compound & symmetry & method & result & experimental value \\
\hline
tetragonal thallium indium ditelluride & No. 140 & DFT-PBE & ρ 6.87 g/cm^3; formation energy with respect to competing phases -58 meV/atom; cohesive energy E$_{c}$ 2.66 eV/atom & - \\
tetragonal Li$_{2}$MnBN$_{4}$ & No. 82 & DFT-PBE & theoretical minimum vertical gap between the valence and conduction bands 0.70 eV & - \\
monoclinic Li$_{7}$PO$_{2}$ & No. 8 & a learned potential, on a structure that the potential relaxed and DFT didn't & volume of the MLFF-optimized structure without DFT optimization 11.22 Å^3/atom; MLIP formation energy (MLIP-relaxed structure, no DFT relaxation) -1.508 eV/atom; machine-learned force field energy above the hull of competing phases (MLFF-optimised geometry, not optimised by DFT) 71 meV/atom & - \\
monoclinic Na$_{3}$AgBi$_{2}$O$_{6}$ & No. 5 & DD-r2SCANH with spin-orbit coupling & excess of the smallest direct bandgap over the fundamental bandgap at the DD-r2SCANH level 0.13 eV & - \\
PtXeF6 & P-1 & r2SCAN+D4 & net spin moment 0.00 Bohr magnetons per atom & - \\
orthorhombic BaCaAl$_{4}$O$_{8}$ & No. 44 & DFT-r2SCAN & V/N 13.1 Å^3/atom & - \\
RbTl2Cr3Se6 & C2/m & DFT-r2SCAN & net spin moment 0.75 Bohr magnetons per atom & - \\
monoclinic Mn$_{2}$CrI$_{7}$ & No. 5 & r2SCAN+U & E$_{form}$ -0.60 eV/atom & - \\
hexagonal Sc$_{2}$Al & No. 189 & a learned potential, harmonic, on a structure that the potential relaxed and DFT didn't & minimum optical mode frequency at Γ from a machine-learning force field (MLFF, imaginary modes negative) 111 cm⁻¹; highest Γ-point phonon frequency without LO-TO splitting (machine-learning potential) 303 cm⁻¹; phonon ω$_{min}$ over cell-doubling q (ML potential, < 0 if imaginary) -58 cm⁻¹; most negative phonon frequency (MLIP, 0 if no imaginary modes) -58 cm⁻¹; maximum phonon frequency (machine-learning potential) 303 cm⁻¹ & - \\
cubic potassium thioarsenate (K$_{3}$AsS$_{4}$) & No. 217 & DFT-r2SCAN & net spin moment 0.00 Bohr magnetons per atom & - \\
orthorhombic GdPt$_{2}$Be & No. 62 & DFT-r2SCAN & V/N 16.4 Å^3/atom & - \\
monoclinic GeSbAsTe & No. 6 & vdW-DF3-opt2 & V/N 26.5 Å^3/atom & - \\
orthorhombic Sc$_{5}$Ga$_{3}$ & No. 55 & DFT-r2SCAN & E$_{form}$ -0.56 eV/atom & Sc5Ga3 (P63/mcm): formation enthalpy -475.2 kJ/mol, or -0.6156 eV/atom (powder, 298 K, direct synthesis calorimetry) \\
trigonal Li$_{4}$PbSnS$_{4}$ & No. 156 & DD-r2SCANH with spin-orbit coupling & theoretical VBM–CBM gap 1.58 eV & - \\
trigonal Cs$_{2}$TlBr$_{3}$ & No. 164 & DFT-PBE & V/N 39.3 Å^3/atom & - \\
orthorhombic mercury(II) bromide iodide (HgIBr) & No. 31 & DFT-HSE06 & theoretical minimum vertical gap between the valence and conduction bands 2.49 eV & HgIBr (alloy, Cmc21): band gap 2.7 eV (approximate absorption edge from UV-vis diffuse reflectance) \\
rhombohedral TlYTe$_{2}$ & No. 166 & DFT-r2SCAN & theoretical minimum vertical gap between the valence and conduction bands 1.67 eV & - \\
monoclinic CoCrO(AsO$_{4}$) & No. 15 & DFT-HSE06 & E$_{form}$ -1.69 eV/atom & - \\
Ag3CrO4 & Amm2 & r2SCAN+U & maximum on-site magnetic moment 0.89 μ_B; saturation magnetic polarisation J$_{s}$ 0.10 T; ferromagnetic stabilization energy relative to the lowest competing magnetic order 33 meV per magnetic atom & - \\
orthorhombic CaMgTe$_{2}$ & No. 33 & DFT-PBE & E$_{form}$ -1.16 eV/atom & - \\
tetragonal CsRb$_{2}$LiCl$_{4}$ & No. 123 & DFT-HSE06 & theoretical minimum vertical gap between the valence and conduction bands 6.40 eV & - \\
hexagonal ZrNbVB$_{6}$ & No. 183 & DFT-PBE & V/N 9.1 Å^3/atom & - \\
orthorhombic TiCrB$_{2}$ & No. 38 & DFT-r2SCAN & net spin moment 0.00 Bohr magnetons per atom & - \\
monoclinic AlMoO$_{4}$ & No. 12 & DFT-r2SCAN & ρ 5.26 g/cm^3; formation energy with respect to competing phases 1 meV/atom; cohesive energy E$_{c}$ 6.04 eV/atom & - \\
tetragonal MnBe$_{3}$ & No. 123 & DFT-r2SCAN & V/N 8.7 Å^3/atom & - \\
tetragonal RbBr$_{2}$Cl & No. 123 & DFT-r2SCAN & V/N 43.1 Å^3/atom & - \\
thiospinel CuTi$_{2}$S$_{4}$ & No. 227 & r2SCAN+rVV10 & maximum on-site magnetic moment 0.30 μ_B; saturation magnetic polarisation J$_{s}$ 0.07 T; unsigned degree of spin polarisation at E$_{F}$ 53 %; ferromagnetic stabilization energy relative to the lowest competing magnetic order 5 meV per magnetic atom & - \\
orthorhombic K$_{2}$PtBi & No. 38 & DFT-r2SCAN & maximum on-site magnetic moment 0.10 μ_B; saturation magnetic polarisation J$_{s}$ 0.03 T; unsigned degree of spin polarisation at E$_{F}$ 54 %; ferromagnetic stabilization energy relative to the lowest competing magnetic order 5 meV per magnetic atom & - \\
La4N2Se3 & C2/c & HSE06, on r2SCAN's cells & rate of change of the HSE06 band gap with pressure -15 meV per GPa; HSE06 band gap volume deformation potential 0.96 eV & - \\
scheelite-type yttrium chromate(V) & - & r2SCAN+U & ρ 4.83 g/cm^3; formation energy with respect to competing phases 10 meV/atom & - \\
GdScTa2B6 & Pmn21 & DFT-r2SCAN & net spin moment 0.74 Bohr magnetons per atom & - \\
Rb2MnBr6 & Fm-3m & r2SCAN+U & V/N 31.9 Å^3/atom & - \\